First-principles data

- Ga2Al2Se3S (P3m1, trigonal): r²SCAN+D4 theoretical band gap Eg 1.4 eV
- Sc2GaAlO6 (Cm): PBEsol (remark: doubtful) harmonic average of the effective mass of holes over crystal directions 1.745 m_0
- Ni6MnO8 (R-3m, rhombohedral): PBE (remark: doubtful) E_f -0.7 eV atom⁻¹
- MgAuF3 (Pm-3m, cubic): PBEsol (remark: without LO-TO splitting) ω_max(Γ) 525 cm-1
- SrZnO2 (strontium zinc oxide) (P4/mmm, tetragonal): MACE-MPA-0 (machine-learned potential) average volume per atom 14 Å³/atom [observed: SrZnO2 (Pnma): volume 13.90 Å³/atom (diffraction)]
- TaAgCo2 (P4/mmm, tetragonal), in the TaRuCo2 lattice: PBEsol Fermi-surface average of vF 2.822 10⁵ m/s, highest spin magnetic moment among all atomic sites 0.000 μB, free-carrier plasma energy averaged over all directions 2.712 eV, bare in-plane plasma frequency ωp,ab 2.613 eV, ħω_p,c 2.899 eV, ρ × λ (directional average) 31.48 10⁻¹⁶ Ω m²
- elpasolite (dipotassium sodium hexafluoroaluminate), +2% equibiaxial strain in (111): PBEsol (remark: doubtful) harmonic average of the effective mass of holes over crystal directions 3.907 m_0
- Sr2Ni5Cd5 (P-6m2, hexagonal): SevenNet-l3i5 (machine-learned potential) lowest optical phonon frequency at Γ (imaginary shown as negative) 32.18 cm-1